DFT results

r2SCAN run on CuSn2GaO4 in C2/m finished: lowest Γ-point phonon frequency excluding acoustic modes (imaginary reported as negative) = 82.62 1/cm, average ε∞ = 7.712, orientationally averaged refractive index in the long-wavelength limit = 2.777
HSE06 run on Ta3ZrGe2 in I4mm, no. 107 finished: computed band-gap energy = 0.0 eV
PET-OMat-S (machine-learned potential) run on NiCoRuW in Pmmm, no. 47, +1% biaxial strain in the (001) plane finished: lowest Γ-point phonon frequency excluding acoustic modes (imaginary reported as negative) = 103.6 1/cm
CHGNet 0.3.0 (machine-learned potential) run on antiperovskite ZnNi3C, -0.8% biaxial strain in the (001) plane finished: V/N = 11 Å³ per atom
OFR2 run on Ir2Si3 in P63/mmc, no. 194 finished: computed band-gap energy = 0.0 eV
PBEsol+D3(BJ) run on LiRbSO4 in F-43m, no. 216 finished: V/N = 16 Å³ per atom [expt.: LiRbSO4 (P21/c): volume = 15.01 Å³/atom (diffraction)]
SevenNet-l3i5 (machine-learned potential) run on Ga2InSbN4 in R3m, no. 160 finished: ΔEf = 0.0 eV per atom
r²SCAN+rVV10 run on NiCaN in P42/mmc, no. 131 finished: V/N = 14 Å³ per atom [expt.: volume = 14.98 Å³/atom (diffraction)]
PBEsol run on NbAlO4 in I41md, no. 109, +0.75% shear strain between [001] and [100] (remark: without LO-TO splitting) finished: highest Γ-point phonon frequency = 847 1/cm
LAK run on AlBP2 in Pmn21, no. 31 finished: computed Eg (direct) = 1.259 eV
rMS-RPBEl run on Pb2VI6 in C2/m, no. 12 finished: magnetization M = 0.3 μB/atom
HSE06 run on TiRu6P4 in P-6m2 finished: computed band-gap energy = 0.0 eV
PET-MAD-S 1.6 (machine-learned potential) run on ordered Ga0.375Al0.625As in P3m1, no. 156 finished: average κL at 300 K = 36.12 W/m-K, κph(300 K) perpendicular to the c axis = 42.33 W/m-K, c-axis component of the lattice thermal conductivity tensor at 300 K = 23.72 W/m-K, lattice thermal conductivity (κxx + κyy + κzz)/3 at 300 K with one isotope per element = 36.64 W/m-K
PET-OMAD-S (machine-learned potential) run on Cu2CdSnS2Se2 in C2 finished: lowest Γ-point phonon frequency excluding acoustic modes (imaginary reported as negative) = 51.09 1/cm
r²SCAN+D3(BJ)-ATM run on AlPdCuZr in F-43m, no. 216 finished: ΔEf = -0.6 eV per atom
r2SCAN run on ordered Zr0.75Ti0.25Se2 in Cm, no. 8 finished: transverse sound velocity vt of the polycrystalline aggregate = 2.212 km/s, elastic-constant Debye temperature TD = 258.2 K